Computed values

## Co5Cr (space group Amm2, No. 38), (010) face, slab thickness = 3.7 Å
PBEsol results
remark: doubtful
mean nearest-neighbor separation: 2.324 angstrom
slab thickness between the outermost nuclei: 2.365 angstrom
min. internuclear distance: 2.135 angstrom

## SbSeCl (space group P3m1), sheet, 1 layer
r2SCAN+D3(BJ) results
mean nearest-neighbor separation: 2.804 angstrom
height difference Δz between the highest and lowest atoms: 3.253 angstrom
cell length a: 3.984 angstrom

## Bi2Au4LaBa9 (space group P1, No. 1), near configuration
r2SCAN+SOC results
theoretical electronic gap between occupied and empty levels: 0.000 eV

## BaSrSn4O6 (space group Amm2)
SCAN results
formation energy per atom: -2.02 eV per atom

## ordered GaTe0.375Se0.125S0.5 (space group P1, No. 1)
r2SCAN+D3(BJ) results
cell length a: 3.805 angstrom
unit-cell edge length b: 6.519 angstrom
unit cell dimension c: 16.59 angstrom

## Au5CuBi (space group P4/mmm)
r2SCAN results
cell length a: 3.968 angstrom
unit cell dimension c: 8.699 angstrom

## β-RbCO2
r2SCAN results
cell length a: 6.305 angstrom
unit-cell edge length b: 11.31 angstrom
unit cell dimension c: 3.602 angstrom
density ρ: 3.350 g/cm^3
mean nearest-neighbor separation: 1.679 angstrom
min. internuclear distance: 1.255 angstrom
lab value: a = 11.288, b = 6.295, c = 3.622 Å (diffraction, on the paper's own axes)

## Hf2FeIr2CoGa2 (space group P-4m2), neutral Fe-on-Co antisite, 32-atom cell
LDA results
remark: doubtful
density of states within about 0.4 eV of the Fermi energy: 0.472 states/eV per atom
DOS spin polarization near EF: 2.87 %
M_tot per cell: 2.414 Bohr magnetons
maximum local spin moment: 0.850 Bohr magnetons